Simulation summary

tetragonal Ta-Pd-Bi compound TaPd6Bi in P4/mmm, neutral palladium on the bismuth site, supercell of 32 atoms | vdW-DF3-opt1 | density of electronic states g(E) within roughly 0.4 eV on either side of the Fermi level: 0.477 states/eV per atom
L1₂-ordered AgPt3 | DFT-LDA (remark: doubtful: it includes the strain energy of another functional's geometry) | formation energy per atom: 0.04 eV atom⁻¹
monoclinic lutetium sulfide LuS2 in C2/m | GGA-PBEsol | calculated bandgap: 1.69 eV
monoclinic ordered CdS0.2Te0.8 in Cm, neutral tellurium on the cadmium site (site 3 of 5), supercell of 30 atoms | r2SCAN meta-GGA | calculated widest gap in the density of states around E_F: 0.880 eV | calculated HOMO-LUMO energy gap ΔE_HL: 0.880 eV
monoclinic Pd8SbSe2 in C2/m, (100) face, 13.9 Å thick | HISS (remark: doubtful: it includes the strain energy of another functional's geometry) | γ_surf: 0.50 J/m2
Ta2NbRu2Cu in P4mm | PET-OMat-S (machine-learned potential) (remark: doubtful: it relaxed to a cell whose proportions differ from the given one's by over 8%) | bulk elastic modulus: 215 GPa
rhombohedral Ti-V-Mo compound Ti2VMo2 in R-3m, niobium dopant on a titanium site, substituted fraction x = 1/14 | r2SCAN meta-GGA | density of electronic states g(E) within roughly 0.4 eV on either side of the Fermi level: 1.139 states/eV per atom
orthorhombic gold thallium antimonide AuTlSb in Pna21 | r2SCAN meta-GGA | unit-cell parameter a: 6.654 Å | unit-cell parameter b: 14.63 Å | lattice constant c: 6.610 Å
trigonal Sr-Ir-Pt compound Sr6IrPt in P-31c, neutral vacant strontium site, supercell of 32 atoms | SCAN+rVV10 | density of electronic states g(E) within roughly 0.4 eV on either side of the Fermi level: 0.582 states/eV per atom
hexagonal scandium copper zinc silicide Sc3CuZn3Si2 in P-62m | r2SCAN meta-GGA | spectral reflectance at 589 nm: 53.15 % | refractive index at a wavelength of 589 nm: 4.176 | extinction coefficient at 589 nm: 2.977 | refractive index at a wavelength of 193 nm: 1.406 | extinction coefficient at 193 nm: 2.430
cubic tantalum cobalt boride Ta2Co6B in Fm-3m | MACE-MPA-0 (machine-learned potential) | formation energy per atom: -0.32 eV atom⁻¹
tetragonal In4GeS3 in I4/mmm, neutral vacant indium site (next to 2 Ge and 4 S), 32-atom supercell, elemental reference states | GGA-PBEsol | defect formation enthalpy ΔH_f: 0.99 eV
tetragonal sodium lanthanum titanium oxide NaLaTiO4 in P4/nmm, (100) face, 5.6 Å thick | GGA-PBEsol | CBM depth below vacuum: 2.18 eV
triclinic Al4In2AsSb5 in P1, neutral vacant aluminum site (site 3 of 4), supercell of 24 atoms | DFT-LDA | calculated HOMO-LUMO energy gap ΔE_HL: 0.000 eV
cubic magnesium dioxide, nickel dopant on a magnesium site, substituted fraction x = 1/16 | r2SCAN+rVV10 | calculated widest gap in the density of states around E_F: 3.202 eV | calculated HOMO-LUMO energy gap ΔE_HL: 3.202 eV [experiment: MgO2 (Pa-3): optical gap = 4.41 eV (nanostructure, UV-Vis absorption)]
hexagonal Co-Cu compound CoCu2 in P-6m2, (11-20) face, 7.4 Å thick | HSEsol | total magnetic moment per atom: 0.65 μB per atom
Pt-Ni compound Pt5Ni, film, in (010) orientation,, approx. thickness 12 Å, Ir instead of the outermost Pt | vdW-DF2 | density of electronic states g(E) within roughly 0.2 eV on either side of the Fermi level: 1.527 states/eV per atom
orthorhombic Ga3NP2 in Imm2, (010) face, 16.4 Å thick | r2SCAN+rVV10 | γ_surf: 1.07 J/m2
rhombohedral LaHCl2 in R3m | DFT-LDA | calculated bandgap: 3.95 eV
trigonal GaIn2P2As in P-3m1 | HSE06 hybrid DFT | density of electronic states g(E) within roughly 0.4 eV on either side of the Fermi level: 0.368 states/eV per atom
AgBSe2 in I-42d | GGA-PBEsol | effective mass of electrons: 0.37 m₀
monoclinic ordered InTa0.5Nb0.5O4 in P2 | r2SCAN+rVV10 (remark: doubtful: it includes the strain energy of another functional's geometry) | formation energy per atom: -2.60 eV atom⁻¹
tetragonal Mg-Ti-Au compound Mg2TiAu3 in P4/mmm, (110) face, 8.9 Å thick | MACE-MPA-0 (machine-learned potential) | γ_surf: 0.93 J/m2
NaCl-type strontium monoxide, arsenic dopant on an oxygen site, substituted fraction x = 1/16 | GGA-PBEsol (remark: doubtful) | net spin magnetisation per cell: 0.998 Bohr magnetons